DFT results

r2SCAN meta-GGA run on orthorhombic Li₂MnH₄ (Pbam) finished: volume = 8.6 Å³/atom
GGA-PBE run on rhombohedral Bi₂Sn₂Sb₂Te₂Se₃ (R3̄m) finished: volume = 31.4 Å³/atom
r2SCAN meta-GGA run on tetragonal KFeNiAs₂ (P4/nmm) finished: volume = 20.9 Å³/atom
GGA-PBE run on monoclinic La₂CoSnO₆ (P2₁/c) finished: volume = 13.4 Å³/atom
r2SCAN meta-GGA run on cubic MgAuIn (F4̄3m) finished: volume = 22.4 Å³/atom
r2SCAN meta-GGA run on tetragonal Li₅LuS₄ (P4̄2m) finished: volume = 19.1 Å³/atom
r2SCAN meta-GGA run on K2W2O7 (I4/mmm) finished: volume = 14.3 Å³/atom; vs expt.: K2W2O7 (P21/c): volume 14.36 Å³/atom (diffraction)
r2SCAN meta-GGA run on rhombohedral K₂GeTeO₆ (R3) finished: volume = 14.2 Å³/atom
HSE06 hybrid DFT run on orthorhombic Na₂CdSiS₄ (Pmn2₁) finished: volume = 24.6 Å³/atom
r2SCAN+rVV10 run on tetragonal Pa(BH₄)₄ (I4̄2m) finished: volume = 6.9 Å³/atom
GGA-PBE run on tetragonal Cs₂KAs (P4/mmm) finished: volume = 85.8 Å³/atom
HSE06 hybrid DFT run on LiAuCl2 (P6222) finished: volume = 31.4 Å³/atom
r2SCAN+U run on tetragonal LiMn(O₂)(PO₄) (P4₂/m) finished: volume = 10.4 Å³/atom
GGA-PBE run on LiScS2 (R-3m) finished: volume = 18.0 Å³/atom
r2SCAN meta-GGA run on BaMgGe (P4/nmm) finished: volume = 28.8 Å³/atom; vs expt.: volume 28.42 Å³/atom (diffraction)
r2SCAN+rVV10 run on monoclinic AgHgAsSe₃ (Cc) finished: volume = 24.6 Å³/atom
HSEsol run on thallium indium sulfide-III finished: volume = 23.2 Å³/atom; vs expt.: volume 23.63 Å³/atom (diffraction)
r2SCAN+rVV10 run on triclinic BaOsCl₆ (P1̄) finished: volume = 26.3 Å³/atom
r2SCAN+rVV10 run on hexagonal RhSCl (P6₃mc) finished: volume = 19.0 Å³/atom
GGA-PBE run on rock-salt yttrium monotelluride finished: volume = 29.3 Å³/atom; vs expt.: volume 28.30 Å³/atom (diffraction)
r2SCAN+U run on trigonal MnTaBr₆ (P3̄1m) finished: volume = 32.1 Å³/atom
r2SCAN meta-GGA run on monoclinic Pr₄N₂Se₃ (C2/c) finished: volume = 24.8 Å³/atom; vs expt.: volume 24.10 Å³/atom (diffraction)
r2SCAN meta-GGA run on antifluorite potassium hexabromorhenate(IV) finished: volume = 31.7 Å³/atom; vs expt.: volume 31.65 Å³/atom (diffraction)
r2SCAN+rVV10 run on hexagonal VBr₃ (vanadium tribromide) (P6₃/mcm) finished: volume = 27.9 Å³/atom
r2SCAN meta-GGA run on CsNa11Th6F36 (R3) finished: volume = 14.2 Å³/atom
r2SCAN meta-GGA run on K2Bi2MnTe5 (Cm) finished: volume = 35.6 Å³/atom
r2SCAN meta-GGA run on hexagonal LaAuSn (P6₃mc) finished: volume = 27.4 Å³/atom
r2SCAN+rVV10 run on orthorhombic Li₄CuAlSe₄ (Pmmn) finished: volume = 19.9 Å³/atom
r2SCAN meta-GGA run on trigonal SrB₂O₃F₂ (P31m) finished: volume = 9.8 Å³/atom
r2SCAN0 run on BaPbF6 (R-3m) finished: volume = 15.6 Å³/atom; vs expt.: volume 15.08 Å³/atom (diffraction)
r2SCAN+U run on hexagonal FeB₃O₆ (P6₃/m) finished: volume = 11.5 Å³/atom
r2SCAN+rVV10 run on orthorhombic NaBaSb (Pnma) finished: volume = 34.5 Å³/atom